DFT results

Task: estimate the HSE06 hybrid DFT result for AlGaPSb (Pmm2) (remark: doubtful: the step to a band edge, which was taken from another method's bands, may not hold here).
Answer: calculated minimum vertical band gap 1.109 eV

Task: estimate the GGA-PBEsol result for Ti2Ag (I4/mmm) (on the lattice of Zr2Ag).
Answer: average Fermi velocity 3.174 10⁵ m/s, directionally averaged bare plasma frequency 3.197 eV, unscreened plasma energy in the basal plane 2.986 eV, c-axis unscreened plasma energy 3.583 eV, direction-averaged ρλ 18.03 10⁻¹⁶ Ω m² and product of resistivity and electron mean free path in the ab plane 20.98 10⁻¹⁶ Ω m²

Q: What does MACE-MPA-0 (machine-learned potential) give for Mg4Ba (I4/mmm)?
A: The elastic constant C44 is 14.88 GPa and the isotropic Poisson ratio (VRH) is 0.364.

Task: estimate the GGA-PBEsol result for CdZnO2 (R3m).
Answer: density 6.257 g/cm^3, average nearest-neighbour interatomic distance 2.018 Å, a-axis length 3.366 Å, c-axis lattice parameter 17.02 Å and mean distance d_avg of the 4 nearest atoms from the O site 2.090 Å

Q: What does r2SCAN meta-GGA give for InCuAg2 (I-4m2) (at the lattice parameters of Ag2CuAl)?
A: The ρλ product along [001] is 9.213 10⁻¹⁶ Ω m².

Task: estimate the GGA-PBEsol result for rock-salt HfC (Fm-3m) (+0.5% biaxial strain in the (110) plane).
Answer: electron-phonon coupling constant λ 0.180 and conduction-electron mean free path at 300 K 23.43 nm

Task: estimate the GGA-PBEsol result for TiHfN2 (R3m).
Answer: bulk modulus 206 GPa

Q: What does TPSS give for A15-type V3Ge (remark: doubtful: it includes the strain energy of another functional's geometry)?
A: The E_form is -0.4 eV per atom.
In the lab, V3Ge (Pm-3n) shows a formation enthalpy of -141.2 kJ/mol (cubic, 298 K).

Task: estimate the GGA-PBE result for Ag2O (P-3m1) (on the lattice of Ti2O).
Answer: electronic density of states near the Fermi level (within about 0.2 eV) 0.520 states/eV per atom and average Fermi velocity 4.673 10⁵ m/s

Task: estimate the GGA-PBEsol result for osmium dioxide (P42/mnm) (2.5 GPa).
Answer: average volume per atom 11 Å³/atom
In the lab, OsO2 (P42/mnm) at ambient pressure shows a volume of 10.75 Å³/atom (diffraction).

Task: estimate the r2SCAN meta-GGA result for KO3Br (R3m) (+3.6% biaxial strain in the (0001) plane, other dimensions held).
Answer: me* 0.74 m_0

Task: estimate the PET-OMat-S (machine-learned potential) result for lithia (Fm-3m).
Answer: average volume per atom 8 Å³/atom
In the lab, Li2O (Fm-3m) shows a volume of 8.19 Å³/atom (diffraction).